Simulation summary

According to PBEsol, the CsCaSbBr₆ (11-20) surface (#149) (3.7 Å film) has an ionization potential of 6.35 eV. At the PET-OMat-S (machine-learned potential) level, Na (Im-3m) shows a shear modulus (Hill average) of 2.63 GPa, a Young's modulus (Hill average) of 7.10 GPa, an elastic constant C11 of 8.94 GPa, an elastic constant C12 of 7.43 GPa, an elastic constant C44 of 5.63 GPa and a Poisson's ratio (Hill average) of 0.351. Experimentally, Na (Im-3m) has a shear modulus of 2.53 GPa, a Young's modulus of 6.8 GPa (bcc, 298 K), a C11 of 7.3 GPa (300 K), a C12 of 6.2 GPa (300 K), a C44 of 4.19 GPa (single crystal, 299 K, adiabatic) and a Poisson's ratio of 0.342 (bcc). According to r2SCAN, a Pt substitutional on Au (Pt_Au) (site 1 of 2) in Ba₈RhAu₄ (#166) (1 in 8) has a substitution energy of 0.08 eV. According to BEEF-vdW, a Na substitutional on Mg (Na_Mg) in MgBrAt (#12) (1 in 12) (remark: doubtful: the moment doesn't fit the electron count, so bands are partly filled on this k-mesh) has a calculated widest gap near the Fermi level of 2.607 eV and a calculated gap between filled and empty levels of 0.000 eV. According to HSE06, the CaCu₂GeSe₄ (100) surface (#121) (15.2 Å film) has an electron affinity of 3.77 eV. According to HSE06, the (100) surface of Cu3SbTe4 (I-42m) (6.0 Å film) has a calculated band gap of 0.00 eV. At the TM level, a Co substitutional on Pd (Co_Pd) in PdAl₂ (#225) (1 in 8) (remark: doubtful: it includes the strain energy of another functional's geometry) shows a substitution energy of 0.81 eV. At the MACE-MPA-0 (machine-learned potential) level, the (0001) surface of D019 MoCo3 (P63/mmc) (8.1 Å film) shows a surface energy of 2.51 J/m². At the PBEsol level, the (010) surface of TiSiO4 (Cmmm) (9.4 Å film) shows an electron affinity of 6.83 eV. According to N12-SX, the BeAg₂SnSe₄ (100) surface (#82) (8.8 Å film) has a calculated band gap of 1.73 eV. At the HSE06 level, skippenite (Bi₂Se₂Te) (#166) shows a calculated widest gap near the Fermi level of 1.303 eV and a calculated gap between filled and empty levels of 1.303 eV. In experiments on Bi2Se2Te (alloy, R-3m), the band gap is 0.25 eV (ARPES at 10-80 K). According to vdW-DF-C09, a Se substitutional on N (Se_N) (next to 1 P) in wurtzite-derived Zn₂PN₃ (1 in 18) has a net spin moment of the cell of 0.927 μB and a largest spin moment on one atom of 0.346 μB. At the rMS-RPBEl level, Sc₃In₃AlN₇ (#160) shows a calculated widest gap near the Fermi level of 1.395 eV and a calculated gap between filled and empty levels of 1.395 eV. At the HSE06 level, Rh substituting for Al in delafossite AgAlO2 (R-3m) (1 in 13) (remark: doubtful: it includes the strain energy of another functional's geometry) shows a substitution energy of 5.28 eV. According to LDA, CaLaIrZn (C2) has a calculated band gap of 0.00 eV. At the HSE06 level, TaReSi (P31m) shows a density of states within about 0.4 eV of the Fermi level of 0.465 states/eV per atom.